Crystal; Space group; Case; Functional; Remark; Density of states within about 0.2 eV of the Fermi level [states/eV per atom]; Largest spin moment on one atom [μB]; Energy relative to the unstrained cell [meV/atom]; experiment
uranium copper phosphide UCu2P2; P-3m1; +0.75% biaxial strain in the (10-10) plane; PBEsol; doubtful; 0.864; 1.725; 1.390; unstrained UCu2P2 (P-3m1): ordered moment 2 μB (for U)